Calculated properties

1. NaTi2O3 (space group P-3m1, #164), under uniaxial strain of -3.6% in the [11-20] direction, other dimensions fixed: PBE mean distance to the nearest neighbour 2.115 Å, shortest distance from Ti to its first shell of neighbours 2.070 Å, longest distance from Ti to its first shell of neighbours 2.103 Å
2. Si3C2Ge (space group P3m1): PET-MAD-S 1.6 (machine-learned potential) (remark: without LO-TO splitting) top optical phonon 801 cm⁻¹
3. AlAsO4 (space group I-4): PBE bulk modulus 24 GPa [lab value: AlAsO4 (low-quartz type, P3121): bulk modulus 36 GPa (single crystal, single-crystal X-ray diffraction in diamond-anvil cell)]
4. PbSn (space group R-3m, #166), +1.5% biaxial strain parallel to (10-10): MACE-MPA-0 (machine-learned potential) (remark: without LO-TO splitting) top optical phonon 71 cm⁻¹
5. NiPd (space group R-3m, #166), lattice fixed to that of NiFe: PBEsol net moment 0.5 μB per atom
6. ordered CdSe0.5S0.5 (space group P6_3mc, #186): PBEsol (remark: doubtful) static permittivity 11
7. LaCo2GeSi (space group I4mm, #107), -1.5% biaxial strain parallel to (110): revPBE density of states within about 0.2 eV of the Fermi level 0.841 states/eV per atom
8. Fe2CoPd2Ni3 (space group C2/m), +1.6% biaxial strain in the (010) plane: SevenNet-0 (machine-learned potential) energy relative to the unstrained cell 6.109 meV/atom, mean in-plane stress, positive in tension 4.941 GPa